titanium dioxide(B) (C2/m, monoclinic) / Buckingham (force field) / energy relative to the Pbca structure: 95.04 meV/atom
MgLiSn (F-43m) / PBEsol (remark: without LO-TO splitting) / highest zone-center phonon frequency: 390 cm⁻¹
PdSn4 (Ccce, orthorhombic) / r²SCAN+rVV10 / formation energy: -0.19 eV per atom [observed: formation enthalpy -135 kJ/mol]
NiY2O4 (I4/mmm, tetragonal) / PBEsol (remark: doubtful) / volume: 11.5 Å³ per atom
Al2SeS (P-6m2, hexagonal), ε_biax = +4.5% in the (0001) plane / PET-MAD-S 1.6+D3(BJ) (machine-learned potential) / energy relative to the unstrained cell: 36.10 meV/atom / mean in-plane stress, positive in tension: 5.175 GPa
fluorite hafnium dihydride (Fm-3m, cubic) / r2SCAN / density of states within about 0.2 eV of the Fermi level: 0.385 states/eV per atom / mean Fermi velocity: 2.936 10⁵ m/s
CdHg2Te3 (Imm2, orthorhombic), ε_biax = -2.4% in the (001) plane / Stillinger-Weber (force field) / energy relative to the unstrained cell: 6.673 meV/atom / mean in-plane stress, positive in tension: -1.340 GPa
SnO (F-43m) / r2SCAN (remark: doubtful: it includes the strain energy of another functional's geometry) / energy relative to the Cmc21 structure: 473.4 meV/atom